TiO(SeO3) (P212121) by r²SCAN+rVV10 (remark: without LO-TO splitting) → highest phonon wavenumber at q = 0 (without LO–TO splitting) 875 1/cm
(As2)(S6)2(As4O6)2 (R-3m), (0001) surface by r²SCAN+rVV10 → IP 6.14 eV
LiHf4Te8 (C2/m) by r²SCAN+rVV10 → difference in %R between polarizations (λ = 555 nm) 16 points
Se8S (C2), wavelength: 580, thickness: 500, diameter: 5, bias: 0, gap: HSE06, bands: semilocal by a photodiode's simulation (drift-diffusion, with HSE06's gap and AMSET on r²SCAN's bands) → QE at 580 nm 99 %, saturation current density J_sat 5733.2 A/cm²
MoTc4BeSi2 (I4/mcm) by r2SCAN meta-GGA → net spin moment 0.00 μB per atom
Mn3H2F8 (C2/m) by r²SCAN+U → formation energy from the elements -2.55 eV per atom
Ti3Pd2CuO (Fd-3m) by r2SCAN meta-GGA → V/N 13.3 Å³ per atom
La2Nb12W3O37 (C2/m) by DFT (PBEsol) → V/N 13.5 Å³ per atom
K2TlAsTe3 (P2_13), temperature: 300 by r²SCAN+rVV10 → LTC in the direction of easiest heat flow at 300 K from the phonon Boltzmann equation at the r2SCAN level 0.31 W/(m·K), κ_L (avg., isotopically pure, 300 K, r2SCAN-BTE) 0.31 W/(m·K), relative weight of four-phonon processes in the scattering of heat-conducting phonons at 300 K (r2SCAN Boltzmann transport) 10.3 %, phonon mean free path at 50% cumulative lattice thermal conductivity at 300 K (BTE, r2SCAN) 9.8 nm, r2SCAN-BTE κ_l ∥ a at 300 K 0.31 W/(m·K), κ_ph(300 K) parallel to b from the Peierls–Boltzmann equation at the r²SCAN level 0.31 W/(m·K)
HfNbBi2 (P4mm) by r²SCAN+D4 → G 21 GPa, E-modulus 54 GPa
FeNi2BeB2 (Fmm2) by r2SCAN meta-GGA → V/N 8.3 Å³ per atom
ScTh2O2S3 (I4/mmm) by r²SCAN+rVV10 → net spin moment 0.00 μB per atom
lanthanum disilicide (P6/mmm), (11-20) face by r2SCAN meta-GGA → surface energy per unit area 0.72 J/m2
barium metaniobate (Pbam) by r²SCAN+rVV10 → theoretical density 5.63 g/cm^3, energy relative to the most stable decomposition products -51 meV atom⁻¹, cohesive energy E_c 6.80 eV per atom; vs observed: BaNb2O6 (phase not stated): density = 5.44 g/cm³
GaGeAsSe (R3m) by r²SCAN+rVV10 → calculated bandgap energy 0.43 eV
Cu(CO)(BF4) (R3m) by the Bethe-Salpeter equation for an X-ray absorption spectrum (on r²SCAN's bands) → BSE absorption cross-section at the first O K-edge peak 7.52 Mb
Ti4Fe5Sb4 (P-43m) by r2SCAN meta-GGA → G 62 GPa, E-modulus 159 GPa
ZrW2N4 (Cc) by r²SCAN, Reuss's bound at 300 K → r2SCAN Reuss-averaged bulk modulus at 300 K 268.2 GPa
Au3Hg (Pm-3m) by DFT (PBEsol) → net spin moment 0.00 μB per atom
beta-trimagnesium diantimonide by r2SCAN meta-GGA → theoretical density 3.56 g/cm^3, energy relative to the most stable decomposition products -120 meV atom⁻¹, cohesive energy E_c 2.56 eV per atom; vs observed: Mg3Sb2 (hexagonal, P-3m1): density = 3.99 g/cm³ (298 K)
Zr5Ti4 (P6/mmm) by r2SCAN meta-GGA → V/N 20.9 Å³ per atom
TaWPS (Pmm2) by r2SCAN meta-GGA → formation energy from the elements -0.59 eV per atom
Rb2Mg3Te4 (Ibam) by r²SCAN+rVV10 with the gap of HSE06, with independent particles → extinction coefficient κ of the film at a wavelength of 248 nm 1.56, refractive index n of the film at 248 nm 3.29
BaZnBr4 (Pnna) by HSE06 hybrid DFT → calculated lowest direct bandgap 5.09 eV
Y2Mo4O15 (P2_1/c) by strained cells' levels (r²SCAN, without spin-orbit coupling) → deformation potential constant E_1 for electrons 0.8 eV
WMoSe2S2 (P-3m1) by HSE06+D3 → calculated lowest direct bandgap 1.68 eV, theoretical density 7.82 g/cm^3, energy relative to the most stable decomposition products 10 meV atom⁻¹; vs observed: WMoSe2S2 (alloy, P63/mmc): optical gap = 1.74 eV (nanostructure, UV-Vis absorbance)
NbBO4 (I41/amd) by r²SCAN with the gap of HSE06, with independent particles → extinction coefficient κ of the film at a wavelength of 365 nm 0.00, refractive index n of the film at 365 nm 2.41
TaPd2 (Immm) by r²SCAN+rVV10 → calculated bandgap energy 0.00 eV
LiZnGa (P6_3/mmc) by r2SCAN meta-GGA → theoretical density 5.06 g/cm^3, cohesive energy E_c 2.20 eV per atom, N(E_F) 0.23 per eV per atom
magnesium fluosilicate (R-3), (01-12) face by r2SCAN meta-GGA → surface energy per unit area 0.51 J/m2
nickel(II) tellurite (Pnma) by r²SCAN+U → calculated lowest direct bandgap 2.93 eV
CeSiO4 (I41/amd), temperature: 300 by r2SCAN meta-GGA → LTC in the direction of easiest heat flow at 300 K from the phonon Boltzmann equation at the r2SCAN level 12.97 W/(m·K), κ_L (avg., isotopically pure, 300 K, r2SCAN-BTE) 11.24 W/(m·K), relative weight of four-phonon processes in the scattering of heat-conducting phonons at 300 K (r2SCAN Boltzmann transport) 5.2 %, phonon mean free path at 50% cumulative lattice thermal conductivity at 300 K (BTE, r2SCAN) 36.8 nm, r2SCAN-BTE κ_l ∥ a at 300 K 10.31 W/(m·K), κ_ph(300 K) parallel to b from the Peierls–Boltzmann equation at the r²SCAN level 10.31 W/(m·K)